[GGA-PBEsol] Mg₂HgSSe₂ (I-4m2): theoretical density = 4.720 g/cm3, mean nearest-neighbour distance = 2.532 angstrom, a = 4.220 angstrom, c = 17.35 angstrom, average distance from the Mg site to its 4 nearest neighbors = 2.517 angstrom
[HSE06@PBE] CaC2-I (I4/mmm): theoretical E_g (direct) = 3.766 eV
[r²SCAN] B₂AsSb (R3m), +1.5% uniaxial strain along [0001]: directionally averaged hole effective mass (harmonic mean) = 0.213 mₑ, E_strain = 3.086 meV per atom, uniaxial stress σ (positive in tension) = 4.152 GPa
[HSE06@PBE] In₂GaP₂As (I-4m2): theoretical band gap = 1.1 eV
[r²SCAN] Mg₃In (P6₃/mmc): theoretical density = 3.534 g/cm3, mean nearest-neighbour distance = 3.126 angstrom, a = 6.336 angstrom, c = 5.074 angstrom, average bond length from In to its 12 closest atoms = 3.150 angstrom
[GGA-PBEsol] rock-salt lead(II) sulfide, started as rocksalt: theoretical band gap = 0.2 eV [lab value: band gap 0.41 eV (cubic, 298 K)]
[PET-OMAD-S+D3(BJ) (machine-learned potential)] zinc-blende gallium(III) arsenide (F-43m), -4.5% biaxial strain in the (001) plane, other dimensions held: E_strain = 49.24 meV per atom, mean biaxial stress (tension positive) = -8.885 GPa
[SevenNet-l3i5 (machine-learned potential)] CaGaC (P4/nmm): volume per atom = 18 Å³/atom
[GW (G0W0 from PBEsol)] boron nitride (F-43m): theoretical band gap = 6.1 eV [lab value: band gap 6.2 eV (zinc blende, soft x-ray emission spectroscopy)]
[BLYP] cadmium telluride (P6₃/mmc): D(E) averaged from about 0.2 eV below to about 0.2 eV above E_F = 0.221 states/eV per atom, Fermi-surface average of v_F = 3.903 10⁵ m/s, energy relative to wurtzite = 208.5 meV per atom
[PET-OMat-S (machine-learned potential)] Cu3Au-type PtCu₃, +2.4% uniaxial strain along [001], other dimensions held (remark: without LO-TO splitting): highest phonon wavenumber at q = 0 (without LO–TO splitting) = 214 cm⁻¹
[GGA-PBEsol] AlHfC2 (P-6m2) (remark: doubtful): total EPC strength λ = 0.748
[SCAN] α-gallium(III) nitride: volume per atom = 11 Å³/atom [lab value: volume 11.52 Å³/atom (diffraction)]
[r²SCAN] CsZnCl3 (Pm-3m): theoretical density = 4.021 g/cm3, mean nearest-neighbour distance = 2.713 angstrom, a = 5.011 angstrom, average distance from the Zn site to its 6 nearest neighbors = 2.505 angstrom
[optB86b-vdW] BeCdSSe (P3m1), -1.5% biaxial strain in the (0001) plane: volume per atom = 21 Å³/atom
[vdW-DF-cx] BaRh2P2 (I4/mmm): D(E) averaged from about 0.2 eV below to about 0.2 eV above E_F = 0.665 states/eV per atom